AlBS₃ in Cmc2₁, no. 36; r²SCAN+rVV10; mean atomic volume: 16.7 Å3/atom
Mn6AlGe in Pm-3; DFT (r2SCAN); mean atomic volume: 14.2 Å3/atom
AuCoMg₂N in P4/mmm, no. 123; DFT (r2SCAN); mean atomic volume: 13.7 Å3/atom
Ag₃La₄Sb₈ in I4̄2m, no. 121; r²SCAN+rVV10; mean atomic volume: 27.7 Å3/atom
GaNi₁₄Mo in P4/mmm, no. 123; DFT (r2SCAN); mean atomic volume: 10.9 Å3/atom
AuPtHf in I4mm, no. 107; DFT (r2SCAN); mean atomic volume: 17.7 Å3/atom
Ru₃ScBa₄O₁₂ in R3̄m, no. 166; DFT (r2SCAN); mean atomic volume: 13.9 Å3/atom
Bi₃Sc₅N in P6₃/mcm, no. 193; DFT (r2SCAN); mean atomic volume: 21.3 Å3/atom
Yb₃GeO in Pnma, no. 62; DFT (r2SCAN); mean atomic volume: 20.3 Å3/atom [experiment: volume = 21.44 Å³/atom (diffraction)]
TiHfSb in P4/nmm, no. 129; DFT (r2SCAN); mean atomic volume: 20.1 Å3/atom
Bi₂Pd₉La in P4/mmm, no. 123; DFT (r2SCAN); mean atomic volume: 17.7 Å3/atom
AuAg₂Sr₅ in I4/mcm, no. 140; DFT (r2SCAN); mean atomic volume: 34.7 Å3/atom
Sc₂Se₃ in C2/c, no. 15; DFT (r2SCAN); mean atomic volume: 24.2 Å3/atom
WRb₂Br₄F₂ in C2/m, no. 12; r²SCAN+U+rVV10; mean atomic volume: 27.3 Å3/atom
TcAg₂O₂F₄ in C2/m, no. 12; DFT (r2SCAN); mean atomic volume: 14.1 Å3/atom
Zn₁₆MnZr₂ in R3m, no. 160; DFT (r2SCAN); mean atomic volume: 14.8 Å3/atom